Calculated properties

compound; symmetry; system; observed; functional; V/N [Å^3/atom]
orthorhombic Se₂SnZn; Pmn2₁; -; -; r²SCAN+rVV10; 25
monoclinic AgGeSiTe₄; C2; -; -; r²SCAN+rVV10; 30
monoclinic CaFeLaNiO₆; Pc; -; -; r²SCAN+U; 11
monoclinic Al₂KO₆Sb; Cm; -; -; r²SCAN+rVV10; 12
CuMnSbO4; P2/m; -; -; r²SCAN+U; 14
cubic AsCsPbSe₃; P2₁3; -; -; DFT-r2SCAN; 39
monoclinic AlBaSn₃; C2/m; -; -; DFT-r2SCAN; 31
Ca2LaMn2FeO9; P-3c1; -; -; r²SCAN+U; 11
monoclinic Sb₃Sc₂Si₅; Cm; -; -; r²SCAN+rVV10; 24
MoMnC; Fdd2; -; -; DFT-PBEsol; 11
monoclinic BeO₄Y₂; P2₁/c; -; BeO4Y2 (Pnma): volume 12.98 Å³/atom (diffraction); DFT-r2SCAN; 11
cubic CaS₂; Pa-3; -; -; DFT-r2SCAN; 24
cubic AlNi₄S₄; P-43m; -; -; DFT-r2SCAN; 16
tetragonal CoGa₃; P4₂/mnm; -; volume 15.64 Å³/atom (diffraction); DFT-r2SCAN; 15
triclinic Cu₃HgMnO₆Sb; P1; -; -; r²SCAN+U; 13
rhombohedral ordered Mg₀.₆Zn₀.₄O; R-3m; -; -; DFT-r2SCAN; 9
triclinic Al₃CO₂; P1; -; -; r²SCAN+rVV10; 10
monoclinic Ge₅Pt₅Ta₄; Cc; -; -; DFT-r2SCAN; 19
monoclinic Mg₃NTe₂; P2₁/m; -; -; r²SCAN+rVV10; 23
Mn4Fe3S7; Pmmn; -; -; DFT-r2SCAN; 20
monoclinic N₅Sc₂TaZr; C2/m; no spin; -; DFT-r2SCAN; 12
tetragonal As₂NiZr; I-42d; -; -; DFT-r2SCAN; 17
cubic BiBrHg₃S₃Se; P2₁3; -; -; r²SCAN+rVV10; 29
cubic AgCs; Pm-3m; -; -; DFT-r2SCAN; 44
trigonal Ba₆IrNi₃O₁₈Sc₂; P3m1; -; -; r²SCAN+U; 13
trigonal AgIO₆Ti; P312; -; -; r²SCAN+rVV10; 13
tetragonal F₂FeInO₂; I4₁md; -; -; DFT-r2SCAN; 12
cubic BRu₂V; Fm-3m; -; -; DFT-r2SCAN; 12
MgMn2Rh2P4; P-3m1; -; -; r²SCAN+rVV10; 15
ZnNbN; Amm2; -; -; DFT-r2SCAN; 12
orthorhombic As₅Co₂Fe₄Li₄MgSi; Cmm2; -; -; DFT-r2SCAN; 16
orthorhombic C₇HN; Pnma; -; -; DFT-r2SCAN; 10